First-principles data

According to hybrid DFT (HSE06), MgZn₂As₂ (P3̄m1) has a calculated Eg^dir of 1.57 eV.
According to r²SCAN+U, K₂CuCoF₆ (P4₂/mcm) has a calculated Eg^dir of 0.47 eV.
According to hybrid DFT (HSE06), thallium(I) metavanadate (Pbcm) has a calculated Eg^dir of 4.08 eV.
At the hybrid DFT (HSE06) level, K4PbO4 (P-1) shows a calculated Eg^dir of 3.23 eV.
At the HSEsol level, TlSrI₃ (R3c) shows a calculated Eg^dir of 4.35 eV, a D_calc of 4.84 g/cc and a decomposition energy (negative if stable) of 24 meV per atom.
According to hybrid DFT (HSE06), LiTiFeH₆ (F4̄3m) has a calculated Eg^dir of 1.75 eV.
At the DFT (PBE) level, YCu₄AuS₄ (C2/c) shows a calculated Eg^dir of 1.09 eV.
According to hybrid DFT (HSE06), PbCdI2Br2 (C2/m) has a calculated Eg^dir of 3.69 eV.
At the hybrid DFT (HSE06) level, mercury(II) selenide (R3̄) shows a calculated Eg^dir of 2.18 eV. Experimentally, HgSe (F-43m) has a band gap of 0.0 eV (zero-gap material).
According to DFT (PBE), Cs₂BaCl₄ (I4̄2d) has a calculated Eg^dir of 4.96 eV.
According to hybrid DFT (HSE06), SbTeBr (P3m1) has a calculated Eg^dir of 1.15 eV.
At the hybrid DFT (HSE06) level, Li₂FeO₃ (Fddd) shows a calculated Eg^dir of 2.49 eV and a D_calc of 3.82 g/cc.
At the hybrid DFT (HSE06) level, Ca₂TiGeO₆ (C2/m) shows a calculated Eg^dir of 4.54 eV, a D_calc of 4.60 g/cc and a decomposition energy (negative if stable) of 40 meV per atom.
According to r²SCAN+U, MgMn₄O₈ (Cm) has a calculated Eg^dir of 1.26 eV.
At the r²SCANh level, SrZn₂N₂ (I4₁/amd) shows a calculated Eg^dir of 2.71 eV and a D_calc of 5.05 g/cc. Experiment gives SrZn2N2 (P-3m1) a band gap of 1.6 eV (powder).
According to hybrid DFT (HSE06), CsAl(CN2)2 (I4/mcm) has a calculated Eg^dir of 4.88 eV.
At the hybrid DFT (HSE06) level, M-ytterbium orthotantalate shows a calculated Eg^dir of 4.63 eV.
According to hybrid DFT (HSE06), Heusler Ru₂TiSn (Fm3̄m) has a calculated Eg^dir of 0.72 eV.
At the hybrid DFT (HSE06) level, RbAuSeO4 (P21/m) shows a calculated Eg^dir of 2.22 eV.
According to PBE0, Fe₂O(PO₄) (I4₁md) has a calculated Eg^dir of 2.09 eV and a D_calc of 4.13 g/cc. Experimentally, Fe2O(PO4) (Pnma) has a density of 4.18 g/cm³ (single crystal, direct density measurement).
At the DFT (r2SCAN) level, MoSi₂P₄ (P6₃/mmc) shows a calculated Eg^dir of 0.96 eV.
At the hybrid DFT (HSE06) level, Tl₂PdSe₂ (Immm) shows a calculated Eg^dir of 0.73 eV.
According to hybrid DFT (HSE06), potassium chloropalladite (P4/mmm) has a calculated Eg^dir of 3.16 eV. In the lab, it shows an optical gap of 1.83 eV (single crystal, 8 K, optical absorption).
According to hybrid DFT (HSE06), CuTaS₃ (P2₁/m) has a calculated Eg^dir of 1.11 eV. When CuTaS3 (Pnma) is measured, the band gap is 1.24 eV (photoluminescence).
At the r²SCAN+rVV10 level, Lu₂AgAuO₄ (P2/m) (spin-restricted) shows a calculated Eg^dir of 2.91 eV.
At the hybrid DFT (HSE06) level, Pb2CuReO6 (P-1) shows a calculated Eg^dir of 2.90 eV.
At the hybrid DFT (HSE06) level, cubic Rb₃Bi (Fm3̄m) shows a calculated Eg^dir of 0.77 eV.
At the hybrid DFT (HSE06) level, Zn₄N₂ICl (Pmn2₁) shows a calculated Eg^dir of 3.43 eV.
According to r²SCAN0, Na₂MgF₄ (I4/mmm) has a calculated Eg^dir of 9.76 eV, a D_calc of 2.86 g/cc and a decomposition energy (negative if stable) of 60 meV per atom.
According to hybrid DFT (HSE06), CaMg2N2 (P-3m1) has a calculated Eg^dir of 3.26 eV. When CaMg2N2 (P-3m1) is measured, the band gap is 3.2 eV (trigonal P-3m1, powder, 300 K, diffuse reflectance).
According to hybrid DFT (HSE06), SrAlGeH (P3m1) has a calculated Eg^dir of 1.78 eV.
According to hybrid DFT (HSE06), RuIrAs₃S (P1̄) has a calculated Eg^dir of 0.99 eV.